First-principles data

1. trigonal Pd₃AgCuIn (P3m1): DFT (LDA) enthalpy of formation -0.26 eV per atom
2. orthorhombic ScVNb₂O₈ (C222): DFT-PBEsol density of electronic states g(E) within roughly 0.4 eV on either side of the Fermi level 0.373 states/eV per atom, spin polarisation near the Fermi level 84.56 %, largest on-site spin moment 1.452 μ_B
3. orthorhombic ordered Cd₀.₇₅Zn₀.₂₅S (Cmmm): HSE06@PBE theoretical electronic band gap 1.09 eV
4. trigonal ordered Hf₀.₅Zr₀.₅SSe (P-3m1), under biaxial strain of -1% in the (0001) plane: HSEsol (remark: doubtful: the step to a band edge, which was taken from another method's bands, may not hold here) theoretical direct band gap 1.628 eV
5. tetragonal lead indium niobate (Pb₂InNbO₆) (P4/mmm): MACE-MPA-0 (machine-learned potential) volume 14.4 Å3/atom
6. CsHfF3 (Pm-3m): PET-OMat-S (machine-learned potential) volume 18.2 Å3/atom
7. orthorhombic MnCoPd₃Pt₃ (Pmm2), in the unit cell of MnCoPd₃Fe₃: DFT-PBE density of electronic states g(E) within roughly 0.2 eV on either side of the Fermi level 1.087 states/eV per atom, spin polarisation near the Fermi level -29.52 %, largest on-site spin moment 3.706 μ_B
8. rhombohedral PtAgCu₃ (R3m): r²SCAN+rVV10 (remark: doubtful: it includes the strain energy of another functional's geometry) enthalpy of formation 0.01 eV per atom
9. MnFe2Ni3 (P4/mmm), -1% biaxial strain in the (001) plane: MACE-MPA-0 (machine-learned potential) strain-induced change in total energy 1.295 meV/atom, average in-plane stress (tensile positive) -1.862 GPa
10. monoclinic ordered In₁.₅Al₀.₅O₃ (Cm), P = 4 GPa: DFT-PBE volume 12.8 Å3/atom
11. tetragonal ordered PbHf₀.₅Ti₀.₅O₃ (P4/mmm), P = 9 GPa: DFT-PBEsol volume 12.5 Å3/atom
12. trigonal LiCAF (LiCaAlF₆) (P312): PET-MAD-S 1.6+D3(BJ) (machine-learned potential) energy difference ΔE with respect to the P-31c ordered configuration 1.149 meV/atom
13. orthorhombic NbNi₃ (Pmmn), under biaxial strain of -1% in the (001) plane: DFT-PBE volume 12.2 Å3/atom [expt.: unstrained NbNi3 (Pmmn): volume = 12.44 Å³/atom (diffraction)]
14. hexagonal TaVMo₂Se₈ (P-6m2): DFT (r2SCAN) density of electronic states g(E) within roughly 0.4 eV on either side of the Fermi level 0.254 states/eV per atom, spin polarisation near the Fermi level -6.45 %, largest on-site spin moment 1.057 μ_B
15. trigonal CrSi₄NbN₆ (P-3m1): DFT (LDA) density of electronic states g(E) within roughly 0.4 eV on either side of the Fermi level 0.365 states/eV per atom, spin polarisation near the Fermi level 38.70 %, largest on-site spin moment 2.987 μ_B
16. Y2SnSiO7 (Cm): DFT-PBEsol (remark: doubtful) orientationally averaged effective hole mass (harmonic average) 2.096 m_0
17. tetragonal SmZnSi (P4/nmm): MACE-MPA-0 (machine-learned potential) G_Hill 45.11 GPa, Young's modulus E in the Hill approximation 112.8 GPa, C11 127.1 GPa, C12 45.85 GPa, C13 48.60 GPa, C33 139.7 GPa
18. AuInF4 (Cmmm): DFT (r2SCAN) (remark: doubtful: it includes the strain energy of another functional's geometry) enthalpy of formation -1.87 eV per atom
19. tetragonal ordered Zr₀.₅Ti₀.₅O₂ (I-4m2): GW (G0W0@PBE) theoretical electronic band gap 3.84 eV [expt.: Zr0.5Ti0.5O2 (alloy, Pbcn): band gap = 3.65 eV (diffuse reflectance at room temperature)]
20. orthorhombic CsInBrF₂ (Imm2): AM05 theoretical electronic band gap 2.92 eV
21. trigonal Ga₃AlIn₂N₆ (P31m): DFT (r2SCAN) static dielectric constant κ 10.7
22. rhombohedral ordered InP₀.₄Sb₀.₆ (R3m): PET-MAD-S 1.6+D3(BJ) (machine-learned potential) C44 20.78 GPa
23. NiAs-type titanium arsenide: DFT-PBE enthalpy of formation -0.91 eV per atom
24. Au3Zn (Pm-3m): DFT-PBEsol softest optical mode frequency at q = 0 (negative if unstable) 69.63 cm-1
25. rhombohedral cadmium metastannate (CdSnO₃) (R32): DFT-PBEsol enthalpy of formation -1.46 eV per atom
26. hexagonal ThGa₂ (P6/mmm), +1.5% equibiaxial strain in (0001), other strain components zero: DFT (r2SCAN) softest optical mode frequency at q = 0 (negative if unstable) 17.27 cm-1
27. L12 trinickel silicide, in the unit cell of Ni₃Ge: DFT-PBEsol mean distance to the closest neighbouring atom 2.493 Å, average Si-site bond length (12 nearest neighbors) 2.493 Å
28. tetragonal ordered Sr₀.₅Ca₀.₅TaO₃ (P4/mmm), P = 8 GPa: DFT-PBEsol volume 12.4 Å3/atom
29. MoSeTe, sheet: DFT-PBEsol (remark: doubtful) E_vac − E_VBM 4.85 eV
30. tetragonal CaSnZnO₃ (P4mm): MACE-MPA-0 (machine-learned potential) (remark: doubtful: it includes the strain energy of another functional's geometry) enthalpy of formation -1.77 eV per atom
31. tetragonal NbAg (P4/mmm): DFT-PBEsol density of electronic states g(E) within roughly 0.2 eV on either side of the Fermi level 0.898 states/eV per atom, mean magnitude of the group velocity on the Fermi surface 5.622 10⁵ m/s, ΔE (vs. Pmma phase) -7.83 meV/atom
32. orthorhombic ordered WSe₁.₅Te₀.₅ (Imm2), under biaxial strain of -3.6% in the (010) plane: PBE+D3(BJ) orientationally averaged effective hole mass (harmonic average) 0.869 m_0, strain-induced change in total energy 39.21 meV/atom, average in-plane stress (tensile positive) -8.775 GPa